compound & space group & system & functional & remark & result & experiment \\
\hline
GaTe & - & two-dimensional (2D) nanosheet & PBE+D3 & - & VBM depth below vacuum 4.76 eV & - \\
HfSe$_{4}$Zr & P4/mmm & - & PBE & doubtful & electronic DOS in a window of about ±0.2 eV centered on the Fermi energy 0.336 states/eV per atom & - \\
sanmartinite (O$_{4}$WZn) & - & +1% (001) biaxial strain, out-of-plane dimension fixed & HSE06@PBE & - & computed bandgap 4.64 eV & - \\
HfZrGe2O8 & Pmm2 & - & optB88-vdW & - & computed direct band gap 1.013 eV & - \\
BaHf$_{2}$O$_{6}$Sr & P4/mmm & (100) in-plane biaxial strain of -1% & SevenNet-0 (machine-learned potential) & - & strain energy per atom 3.343 meV per atom; mean in-plane normal stress in the tension-positive convention -3.761 GPa & - \\
SiTi & Cmmm & (010) in-plane biaxial strain of -0.5% & PBE & - & electronic DOS in a window of about ±0.2 eV centered on the Fermi energy 0.552 states/eV per atom; average Fermi velocity 4.361 10⁵ m/s; strain energy per atom 0.490 meV per atom; mean in-plane normal stress in the tension-positive convention -1.059 GPa & - \\
BaF$_{4}$Sr & P4/mmm & - & WC & - & effective mass of electrons 0.52 m_e & - \\
As$_{2}$CrNiSe$_{6}$ & C2 & at a pressure of 4 GPa & rev-vdW-DF2 & - & d$_{max}$ from Ni to its first coordination shell 2.410 Å; volume change -8.036 % & - \\
Ti2BSn & P63/mmc & - & PET-OMat-S (machine-learned potential) & - & minimum optical phonon frequency ω$_{min}$ at the Γ point (imaginary modes negative) 66.85 cm⁻¹ & - \\
AlGaO$_{3}$ & R3 & - & GLLB-SC & - & computed direct band gap 6.247 eV & AlGaO3 (alloy, R-3c): band gap = 6.45 eV (film, XPS energy-loss onset) \\
NZr & P6$_{3}$/mmc & [1$\bar{1}$00] axis strained uniaxially by -2% & PBE & - & mean transverse normal strain 0.455 % & - \\
CO2 & P6222 & at 6 GPa & r²SCAN & - & volume per atom 7.8 Å3/atom & CO2 (Pa-3) at ambient pressure: volume = 14.82 Å³/atom (150 K, diffraction) \\
CoFe$_{2}$ & Fmmm & - & MEAM (force field) & - & volume per atom 11.5 Å3/atom & - \\
Al$_{2}$BGaN$_{4}$ & P$\bar{6}$m2 & - & PBE+D3(BJ) & - & minimum optical phonon frequency ω$_{min}$ at the Γ point (imaginary modes negative) -160.2 cm⁻¹; ε$_{∞}$ (isotropic average) 5.392; direction-averaged n(0) 2.322 & - \\
rhombohedral AlLaO$_{3}$ & R$\bar{3}$c & (11$\bar{2}$0) in-plane biaxial strain of +1% & PET-OMat-S (machine-learned potential) & - & volume per atom 11.3 Å3/atom & unstrained AlLaO3 (R-3c): volume = 11.05 Å³/atom (diffraction) \\
Cd$_{3}$S$_{2}$Se & Cm & - & PBE & - & harmonic average of the effective mass of holes over crystal directions 0.271 m_e & - \\
O$_{6}$Pb$_{2}$TiZr & I4mm & (001) in-plane biaxial strain of -1% & PBEsol & doubtful & effective mass of electrons 0.83 m_e & - \\
AlAsPTl & P3m1 & - & PET-MAD-S 1.6+D3(BJ) (machine-learned potential) & - & bulk modulus B$_{0}$ 65 GPa & - \\
As$_{2}$GeMg & R$\bar{3}$m & - & r²SCAN & - & density ρ 5.149 g/cc; mean nearest-neighbour distance 2.678 Å; a-axis length 3.730 Å; lattice constant c 19.81 Å; average distance from the As site to its 6 nearest neighbors 2.715 Å & - \\
GeSiS4 & I-4 & - & SevenNet-l3i5 (machine-learned potential) & - & bulk modulus B$_{0}$ 20 GPa & - \\
cubic perovskite BaO$_{3}$Ru & - & +2.25% [110]/[001] shear strain & AM05 & - & electronic DOS in a window of about ±0.2 eV centered on the Fermi energy 0.765 states/eV per atom; spin polarisation near the Fermi level 4.94 %; maximum spin magnetic moment on a single atom 0.724 μ_B; strain energy per atom 1.900 meV per atom; stress in shear 2.130 GPa & - \\
Zn2NBr & P3m1 & - & PBE+rVV10L & - & volume per atom 18.2 Å3/atom & - \\
ScAlN2 & P4/mmm & - & PBE & - & minimum optical phonon frequency ω$_{min}$ at the Γ point (imaginary modes negative) 152.3 cm⁻¹ & - \\
N$_{2}$TaTi & I4$_{1}$/amd & - & PET-OMAD-S (machine-learned potential) & without LO-TO splitting & highest Γ-point phonon frequency 582 cm⁻¹ & - \\
Mg$_{2}$O$_{3}$Zn & Pmmm & at a pressure of 4.5 GPa & PBEsol & - & a-axis length 2.971 Å; lattice parameter b 4.194 Å; lattice constant c 8.903 Å; density ρ 4.850 g/cc; mean nearest-neighbour distance 2.090 Å; shortest center-to-vertex distance in the O coordination polyhedron 2.070 Å & - \\
KSrCO3F & P-6m2 & +1.5% uniaxial strain along [0001] & PET-MAD-S 1.6+D3(BJ) (machine-learned potential) & - & strain energy per atom 1.160 meV per atom; uniaxial stress σ (positive in tension) 1.521 GPa & - \\
Ga4Al2P3As3 & P3m1 & on the lattice of In4Al2P3As3 & PBE & - & computed bandgap 0.00 eV & - \\
INaSiSr$_{2}$ & P4mm & - & PBEsol & without LO-TO splitting & highest Γ-point phonon frequency 279 cm⁻¹ & - \\
Si$_{3}$Sn & P$\bar{4}$m2 & (001) in-plane biaxial strain of -1.5% & PBE & - & perpendicular strain ε$_{⊥}$ along the (001) normal 1.172 % & - \\
LiPSe$_{2}$ & Cc & - & PET-OMAD-S (machine-learned potential) & - & volume per atom 20.0 Å3/atom & - \\
FeIP & Pmn2$_{1}$ & - & PBEsol+U & - & volume per atom 17.5 Å3/atom & - \\
orthorhombic perovskite NbO$_{3}$Rb & - & [001] axis strained by +2.4%, remaining dimensions unchanged & PBE0 & - & computed direct band gap 5.294 eV & - \\